Ca2CdAsBi (space group Cmc2_1, #36), (110) surface plane, thickness t = 8.6 Å
functional: HISS
calculated smallest direct gap: 0.900 eV

anatase-type ZrO2 (space group I41/amd), (110) surface, 7.1 Å film
functional: HSE06@PBE
calculated smallest direct gap: 5.193 eV
lab value: bulk ZrO2 (monoclinic, P21/c): smallest direct gap = 5.3 eV (electron energy loss spectroscopy)

InGaP2 (space group R-3m), (11-20) surface, 9.9 Å film
functional: vdW-DF3-opt2
calculated smallest direct gap: 0.745 eV
lab value: bulk Ga0.5In0.5P (alloy, F-43m): band gap = 1.98 eV

orthorhombic GeS (space group Pnma), sheet, 1 layer
functional: LDA (VWN)
calculated smallest direct gap: 1.613 eV
lab value: bulk GeS (Pnma): smallest direct gap = 1.6 eV (single crystal, room-temperature absorption)

BaBePH (space group P3m1, #156), (11-20) surface plane, thickness t = 9.9 Å
functional: HSE06
calculated smallest direct gap: 2.312 eV

Hg2SeTe (space group I-42d, #122), (110) surface plane, thickness t = 9.0 Å
functional: HSEsol
calculated smallest direct gap: 1.257 eV

BaIn2Te4 (space group P4/nbm, #125)
functional: HSE06
calculated smallest direct gap: 1.630 eV

BiVO4 (space group Pbcn, #60), (010) surface plane, thickness t = 17.8 Å
functional: HISS
calculated smallest direct gap: 4.484 eV

Cd3Hg2SeTe4 (space group R3m, #160), (11-20) surface plane, thickness t = 9.1 Å
functional: N12-SX
calculated smallest direct gap: 1.714 eV

K2MgGeSe4, film with its surfaces parallel to the (100) planes, thickness: approx. 12 Å, indexing: ordered cell
functional: PBEsol
calculated smallest direct gap: 2.047 eV

CaSb (space group R3m), (11-20) surface, 7.2 Å film
functional: HISS
calculated smallest direct gap: 0.523 eV

HfSSe (space group C2/m, #12), atomically thin sheet, 5-layer slab
functional: r2SCAN+D3(BJ)
calculated smallest direct gap: 1.064 eV